Simulation summary

CNTi4 (I-4m2, tetragonal), (001) biaxial strain, ε = +0.5% by PBEsol → cell volume per atom 13 Å³/atom
La2ZnTiO6 (Fm-3m) by PBEsol → cell volume per atom 12 Å³/atom [observed: La2ZnTiO6 (P21/c): volume = 12.33 Å³/atom (diffraction)]
AsIMo (P-6m2, hexagonal) by LDA → cell volume per atom 21 Å³/atom
CrCsF5K (Cmcm, orthorhombic) by PBE+U → cell volume per atom 19 Å³/atom
PbSnSSe (Pmm2), -3% uniaxial strain along [001] by LDA → cell volume per atom 25 Å³/atom
spinel Sn3N4 (Fd-3m) by PBE → cell volume per atom 14 Å³/atom
Co2TaTi (P4/mmm, tetragonal) by MACE-MPA-0 (machine-learned potential) (remark: not the ground state) → cell volume per atom 14 Å³/atom
Cd2PCl (R-3m) by AM05 → cell volume per atom 22 Å³/atom